crystal  symmetry  system  theory  remark  result  experimental value
ordered Si₀.₅Ge₀.₂Sn₀.₃  #8  (001) biaxial strain, ε = +1%  GGA-PBEsol  doubtful: the k-mesh, or the interpolation on it, may be too coarse  density of states within about 0.2 eV of the Fermi energy 0.072 states/eV per atom  -
h-boron nitride  #194  (0001) biaxial strain, ε = -2%  HSE06@PBE  -  calculated band gap 4.95 eV  unstrained BN (hexagonal (h-BN), P63/mmc): band gap 5.8 eV (reflection)
aluminum niobate  #115  -  GGA-PBE  doubtful: the cell is unstable against strain in DFT  elastic constant C11 356.4 GPa; elastic constant C12 254.2 GPa; elastic constant C13 63.18 GPa; elastic constant C33 247.1 GPa; elastic constant C44 -415.6 GPa  -
O3-NaRhO2  R-3m  -  HSE  -  calculated minimum vertical band gap 3.486 eV  band gap 1.8 eV (298 K, UV-vis diffuse reflectance)